First-principles data

crystal  symmetry  case  theory  remark  calculated bandgap energy [eV]  experiment
(001)-oriented orthorhombic CuTaS3 surface  Pnma  17.5 Å thick  HSE06  -  1.2  bulk CuTaS3 (Pnma): band gap = 1.24 eV (photoluminescence)
Ge2AsP  Cm  -  PBE+D3(BJ)  -  0.3  -
rhombohedral Mg2AsI  R3m  -  PBE+D3  -  0.6  -
(010)-oriented monoclinic AgBi2S3Br surface  P2_1/m  4.0 Å thick  HSE06@PBE  -  2.4  -
tetragonal BaH2GeO4  I-42d  -  HSE06@PBE  -  6.1  -
4H-GaSe  -  -  HSE06@PBE  -  1.5  GaSe (P63mc): band gap = 2.3 eV (film, 3 layers, 77 K, scanning tunnelling spectroscopy)
orthorhombic InGaN2  Pmn2_1  -  PBE  -  0.3  In0.5Ga0.5N (alloy, wurtzite, P63mc): band gap = 1.75 eV (film, 295 K, optical absorption)
(0001)-oriented ilmenite MgSnO3 surface  -  18.6 Å thick  HSE06@PBE  -  4.7  MgSnO3 (phase not stated): optical gap = 3.38 eV (film, direct allowed, spray-deposited from 1:1 Mg:Sn solution, annealed at 500 C, Tauc plot)
(10-10)-oriented trigonal PbSi5C6 surface  P31m  9.6 Å thick  HSE06@PBE  -  2.3  -
orthorhombic HgGeSe2  Pmn2_1  -  PBE  doubtful: the k-points may have missed a band edge, or a crossing of bands  0.3  -
PtGe2  Pnnm  (010) surface, 15.5 Å film  LDA  -  0.0  bulk PtGe2 (Pnnm): band gap = 0 eV (metallic, no gap)
monoclinic Mg2HfGeO6  Cm  -  r2SCAN+rVV10  -  3.7  -
Zn2PBr  R3m  -  PBE+D2  -  0.0  -
orthorhombic ZnSb  Pbca  (010) surface, 11.5 Å film  PBE  -  0.4  bulk ZnSb (Pbca): band gap = 0.56 eV
orthorhombic GeS  Pnma  sheet, 2 layers  r2SCAN+rVV10  -  1.7  GeS (Pnma): band gap = 1.6 eV (nanostructure, 60 layers, absorption edge)
PbSnSeTe  R3m  (11-20) surface, 6.7 Å film  LAK  -  0.5  -
(11-20)-oriented trigonal HgZnS2 surface  P3m1  3.9 Å thick  HSE06@PBE  -  3.2  -
CsCl  -  film with its surfaces parallel to the (110) planes, slab thickness of about 8 Å  PBE  -  4.4  -
monoclinic Hf2Sn2S3Se5  Pm  -  r2SCAN+D3(BJ)  -  0.0  -
tetragonal Zn2TeSe  P-4m2  -  HSE06@PBE  -  1.9  ZnSe0.5Te0.5 (alloy, F-43m): band gap = 2.12 eV
monoclinic GeSiN2O  Cm  -  HSE06  -  5.2  -
LaYO3  P21/m  (010) surface, 5.7 Å film  PBE0@PBE  -  4.6  -
rhombohedral NaYAsBr  R3m  -  HSE06@PBE  -  2.7  -
monoclinic Sn2AuAg4In5  Cm  -  PW91  -  0.0  -
Sb2Te3  R-3m  sheet, 1 layer  HSE06  -  1.0  bulk Sb2Te3 (R-3m): band gap = 0.28 eV
orthorhombic CoPt2CuAl8  Cmmm  -  PBEsol  -  0.0  -
Li2H2SO5  P21  -  B3LYP  -  8.0  -
hexagonal RbBa2PCl2  P-6m2  -  PBE0@PBE  -  2.8  -
(11-20)-oriented trigonal MgZnO2 surface  P3m1  9.8 Å thick  r2SCAN  -  2.6  MgZnO2 (alloy, P63mc): band gap = 4.5 eV (film)
(11-20)-oriented rhombohedral NaMoO2 surface  R-3m  8.5 Å thick  RPBE  -  0.0  -
rhombohedral LiNS3  R-3c  -  HSE06  -  0.0  -
(001)-oriented monoclinic Co3NiSi4 surface  P2_1  8.9 Å thick  PBE  -  0.0  -